Computed values

FeSi2 [#64] by r2SCAN meta-GGA → pressure coefficient of the highest-frequency mode 4.4 cm-1/GPa, −∂ln ν/∂ln V for the topmost phonon mode 1.64, minimum mode Grüneisen parameter for frequencies at or above 50 cm-1 0.95, K0 196 GPa; vs observed: bulk modulus = 243.5 GPa
antiperovskite CCo3Sn by r2SCAN meta-GGA → pressure coefficient of the highest-frequency mode 5.0 cm-1/GPa, −∂ln ν/∂ln V for the topmost phonon mode 1.87, minimum mode Grüneisen parameter for frequencies at or above 50 cm-1 1.62, K0 218 GPa
CaAuIn2 [Cmcm] by r2SCAN meta-GGA → pressure coefficient of the highest-frequency mode 5.8 cm-1/GPa, −∂ln ν/∂ln V for the topmost phonon mode 2.08, minimum mode Grüneisen parameter for frequencies at or above 50 cm-1 1.5, K0 64 GPa
cubic CdSe [#216] by r²SCAN+rVV10 → pressure coefficient of the highest-frequency mode 5.6 cm-1/GPa, −∂ln ν/∂ln V for the topmost phonon mode 1.80, minimum mode Grüneisen parameter for frequencies at or above 50 cm-1 1.8, K0 54 GPa; vs observed: CdSe (P63mc): bulk modulus = 53.4 GPa
cubic CZr2 by r2SCAN meta-GGA → pressure coefficient of the highest-frequency mode 4.9 cm-1/GPa, −∂ln ν/∂ln V for the topmost phonon mode 1.08, minimum mode Grüneisen parameter for frequencies at or above 50 cm-1 0.6, K0 133 GPa
Ba2FeO6Re [#139] by r²SCAN+U (remark: In frozen waves, with the same functional and other k-points, the mode nearest to the one at 408 cm⁻¹ lies at 391, so that frequency is doubtful) → pressure coefficient of the highest-frequency mode 3.4 cm-1/GPa, −∂ln ν/∂ln V for the topmost phonon mode 0.60, minimum mode Grüneisen parameter for frequencies at or above 50 cm-1 0.52, K0 135 GPa; vs observed: Ba2FeO6Re (Fm-3m): bulk modulus = 152 GPa (powder, 295 K, synchrotron XRD in a diamond anvil cell to about 30 GPa)
O12Pb4TiZr3 [#6] by r2SCAN meta-GGA → pressure coefficient of the highest-frequency mode 8.0 cm-1/GPa, −∂ln ν/∂ln V for the topmost phonon mode 1.28, minimum mode Grüneisen parameter for frequencies at or above 50 cm-1 -6.8, K0 123 GPa
ε-CW2 by r2SCAN meta-GGA → pressure coefficient of the highest-frequency mode 3.4 cm-1/GPa, −∂ln ν/∂ln V for the topmost phonon mode 1.65, minimum mode Grüneisen parameter for frequencies at or above 50 cm-1 1.1, K0 353 GPa
ordered Hf0.25Ti0.75N [#221] by r2SCAN meta-GGA → pressure coefficient of the highest-frequency mode 3.8 cm-1/GPa, −∂ln ν/∂ln V for the topmost phonon mode 1.73, minimum mode Grüneisen parameter for frequencies at or above 50 cm-1 1.13, K0 286 GPa
Au11LaPd [#12] by r2SCAN meta-GGA → pressure coefficient of the highest-frequency mode 4.2 cm-1/GPa, −∂ln ν/∂ln V for the topmost phonon mode 2.65, minimum mode Grüneisen parameter for frequencies at or above 50 cm-1 2.2, K0 129 GPa
Sc4RuAl3 [P4/mmm] by r2SCAN meta-GGA → pressure coefficient of the highest-frequency mode 2.8 cm-1/GPa, −∂ln ν/∂ln V for the topmost phonon mode 0.80, minimum mode Grüneisen parameter for frequencies at or above 50 cm-1 0.8, K0 93 GPa
B2FeMo2 [#127] by r2SCAN meta-GGA → pressure coefficient of the highest-frequency mode 3.5 cm-1/GPa, −∂ln ν/∂ln V for the topmost phonon mode 1.37, minimum mode Grüneisen parameter for frequencies at or above 50 cm-1 1.35, K0 286 GPa
CuFe2Rh3S8 [R3m] by r2SCAN meta-GGA → pressure coefficient of the highest-frequency mode 6.0 cm-1/GPa, −∂ln ν/∂ln V for the topmost phonon mode 1.54, minimum mode Grüneisen parameter for frequencies at or above 50 cm-1 -0.1, K0 105 GPa
BrHORb2 [#11] by r²SCAN+rVV10 → pressure coefficient of the highest-frequency mode 0.1 cm-1/GPa, −∂ln ν/∂ln V for the topmost phonon mode 0.00, minimum mode Grüneisen parameter for frequencies at or above 50 cm-1 -0.12, K0 18 GPa
Gd6IrO12 [#148] by r2SCAN meta-GGA → pressure coefficient of the highest-frequency mode 4.6 cm-1/GPa, −∂ln ν/∂ln V for the topmost phonon mode 0.98, minimum mode Grüneisen parameter for frequencies at or above 50 cm-1 0.81, K0 149 GPa
BaPd [#63] by r2SCAN meta-GGA → pressure coefficient of the highest-frequency mode 4.4 cm-1/GPa, −∂ln ν/∂ln V for the topmost phonon mode 1.30, minimum mode Grüneisen parameter for frequencies at or above 50 cm-1 0.2, K0 33 GPa